Calculated properties

When double perovskite LiO6ReSr2 [Fm-3m, no. 225] is calculated with MACE-MPA-0 (machine-learned potential), the polycrystalline longitudinal elastic wave velocity v_l is 5.046 km/s, the polycrystalline shear wave velocity is 2.786 km/s and the Debye temperature from elastic constants is 398.3 K.
We ran DFT (LDA) on CuNi [C2/m, no. 12] (uniaxial [010] strain of +1.2%) (remark: doubtful) and found that its electronic DOS in a window of about ±0.2 eV centered on the Fermi energy is 1.033 states/eV per atom.
We ran MEAM (force field) on bcc Co (remark: doubtful: the cell is unstable against strain in DFT) and found that its B_0 is 197 GPa. Measurements on Co (ε, P63/mmc) find a bulk modulus of 183 GPa (298 K).
When Co5Fe4Pt [Cmmm, no. 65] (+1% [001] uniaxial strain, lateral dimensions fixed) is calculated with DFT-PBEsol, the mean distance to the closest neighbouring atom is 2.408 Å, the shortest Fe–neighbor distance in the first coordination shell is 2.381 Å and the longest Fe bond length in the first coordination shell is 2.851 Å.
We ran DFT-PBEsol on LiAuTa2O6 [R3] and found that its electron effective mass is 0.84 m_e.
When CN3Ti4 [Pm-3m, no. 221] is calculated with BLYP, the calculated bandgap energy is 0.00 eV.
When AlAs6Ga5 [Cm, no. 8] is calculated with GFN1-xTB (tight binding), the minimum optical phonon frequency ω_min at the Γ point (imaginary modes negative) is 45.70 cm-1.
We ran DFT-PBE on C5Hf2Si3 [R3m, no. 160] ((0001) plane strained biaxially by +2%) and found that its hole eff. mass (directional harmonic avg.) is 0.565 m_e, its energy relative to the unstrained structure is 10.39 meV/atom and its mean in-plane normal stress in the tension-positive convention is 6.364 GPa.
When AgAs2CaCo [I-4m2, no. 119] is calculated with DFT-PBE, the magnetic moment per atom is 0.00 μB/atom.
When pyrite-type CdS2 [Pa-3] is calculated with PET-MAD-S 1.6 (machine-learned potential), the B_0 is 62 GPa.
When Al3CoCu2 [Fmm2, no. 42] is calculated with DFT-PBE, the average volume per atom is 13.9 Å³ per atom.
When CCu2N2 [I4/mmm, no. 139] is calculated with GW (G0W0 from PBE), the calculated minimum vertical band gap is 1.868 eV.
When NbPtSe2Te2 [P2/m, no. 10] is calculated with SevenNet-l3i5 (machine-learned potential), the average volume per atom is 26.6 Å³ per atom.
We ran PBE+SOC on cubic O3SrTi [Pm-3m, no. 221] and found that its calculated minimum vertical band gap is 2.159 eV. In experiments on it, the smallest direct gap is 3.77 eV (cubic perovskite, single crystal, 300 K, spectroscopic ellipsometry).
When As2BIn3P2 [R3m, no. 160] is calculated with DFT-PBE (remark: without LO-TO splitting), the highest phonon wavenumber at q = 0 (without LO–TO splitting) is 677 cm-1.
We ran rev-vdW-DF2 on CrPS4 [C2/m, no. 12] (-2.25% equibiaxial strain in (001), other strain components zero) and found that its mean distance to the closest neighbouring atom is 2.106 Å, its shortest Cr–neighbor distance in the first coordination shell is 2.368 Å and its longest Cr bond length in the first coordination shell is 2.399 Å.